Simulation summary

At the r2SCAN+D3 level, monazite-(Nd) (NdPO4) shows a bulk modulus of 130 GPa. When it is measured, the bulk modulus is 127 GPa (polycrystal). According to r2SCAN+D4, CaZn2 in Imma, orthorhombic has a bulk modulus of 52 GPa. At the r2SCAN0, Reuss's bound, as under hydrostatic pressure level, O3-LiCoO2 shows a bulk modulus of 170 GPa. In experiments on it, the bulk modulus is 141 GPa (layered rhombohedral (O3), powder, 300 K, high-pressure synchrotron XRD). According to rev-vdW-DF2, C15 NbCr2 has a bulk modulus of 236 GPa. Measurements on it find a bulk modulus of 229.4 GPa (experiment quoted from Chu et al. 1995).